| Compound | Symmetry | System | Theory | Remark | Top optical phonon [cm⁻¹] | observed |
|---|---|---|---|---|---|---|
| delafossite PdCoO2 | R-3m | +1.6% biaxial strain in the (10-10) plane, other dimensions held | PET-OMat-S (machine-learned potential) | without LO-TO splitting | 644 | unstrained PdCoO2 (delafossite, R-3m): highest zone-centre phonon 730 cm⁻¹ (single crystal) |
| MgZn7O8 | P3m1 | -3% isotropic strain within the (0001) plane | DFT (r2SCAN) | without LO-TO splitting | 587 | - |
| WPt2Ni | I-4m2 | - | PET-OMat-S (machine-learned potential) | without LO-TO splitting | 191 | - |
| Zr2V3Cr | R-3m | - | hybrid DFT (HSE06) | without LO-TO splitting | 261 | - |
| MoO3 | Cc | - | HISS | without LO-TO splitting | 1117 | MoO3 (Pnma): highest zone-centre phonon 996 cm⁻¹ (298 K, b_u Mo-O stretch, infrared) |
| Zn4S2SeTe | Pm | +0.8% strain applied along the [100] axis | DFT-PBEsol | without LO-TO splitting | 310 | - |
| MgCdPb2P4 | I-4 | - | DFT-PBEsol | without LO-TO splitting | 353 | - |
| trigonal BaSi2 | P-3m1 | - | DFT-PBEsol | without LO-TO splitting | 418 | BaSi2 (orthorhombic, Pnma): highest zone-centre phonon 486 cm⁻¹ (film, Raman microscopy) |
| MgGa2GeN4 | I-42m | - | DFT (r2SCAN) | without LO-TO splitting | 728 | - |
| Ta2Re2S7Se | P3m1 | - | r2SCAN+D3(BJ) | without LO-TO splitting | 399 | - |
| La2Hf2O7 | Fd-3m | with the lattice vectors of Lu2Hf2O7 | DFT-PBEsol | without LO-TO splitting | 843 | unstrained La2Hf2O7 (pyrochlore, Fd-3m): highest zone-centre phonon 755 cm⁻¹ (powder, highest Raman-active mode, F2g, Raman spectroscopy) |
| 211 MAX phase Ta2AlC | - | -2.4% isotropic strain within the (10-10) plane | hybrid DFT (HSE06) | without LO-TO splitting | 733 | - |
| Fe3CoNi2 | P4/mmm | - | DFT (r2SCAN) | without LO-TO splitting | 316 | - |
| Ba2Cu2ZnO2Se2 | I4/mmm | - | DFT (r2SCAN) | without LO-TO splitting | 417 | - |
| Ir2Si | Fm-3m | - | DFT (r2SCAN) | without LO-TO splitting | 388 | - |
| HgZn2Te3 | P3m1 | +1.2% shear strain between [1-100] and [11-20] | Stillinger-Weber (force field) | without LO-TO splitting | 271 | - |
| double perovskite LiLa2NbO6 | - | - | PET-OMAD-S+D3(BJ) (machine-learned potential) | without LO-TO splitting | 681 | - |
| AgKH2 | R3m | - | MACE-MPA-0+D3(BJ) (machine-learned potential) | without LO-TO splitting | 1012 | - |
| Nb5Pd | Cmmm | -1% isotropic strain within the (010) plane | DFT (r2SCAN) | without LO-TO splitting | 246 | - |
| AuAsTe4 | C2/m | +1.5% uniaxial strain along [100], other dimensions held | DFT (r2SCAN) | without LO-TO splitting | 146 | - |
| B2PAs | I-42d | - | DFT (r2SCAN) | without LO-TO splitting | 790 | - |
| Pd3Al | Pm-3m | - | DFT (r2SCAN) | without LO-TO splitting | 232 | - |
| Pd9AlIn2 | Immm | +0.8% isotropic strain within the (001) plane | DFT (r2SCAN) | without LO-TO splitting | 245 | - |
| CaNi4O8 | R-3m | +1% isotropic strain within the (0001) plane | SevenNet-l3i5 (machine-learned potential) | without LO-TO splitting | 544 | - |
| chalcopyrite CdSiP2 | - | - | DFT-PBEsol | without LO-TO splitting | 476 | - |
| Ba2LaNbO6 | C2/m | -1% uniaxial strain along [100] | hybrid DFT (HSE06) | without LO-TO splitting | 780 | - |
| Ba2La4SO7 | R3m | (0001) in-plane biaxial strain of +4.5%, no out-of-plane cell relaxation | DFT (r2SCAN) | without LO-TO splitting | 424 | - |
| BaVNiSb2 | I-4m2 | - | DFT-PBEsol | without LO-TO splitting | 275 | - |
| F | C2/m | at 3 GPa | PBEsol+D3(BJ) | without LO-TO splitting | 928 | - |
| H | P6_3/mmc | external pressure of 4 GPa | rVV10 | without LO-TO splitting | 4407 | - |
| Zn2GaPN4 | I-4 | +3% isotropic strain within the (001) plane | hybrid DFT (HSE06) | without LO-TO splitting | 885 | - |
| ZrMo2N | P4/nmm | - | hybrid DFT (HSE06) | doubtful; without LO-TO splitting | 567 | - |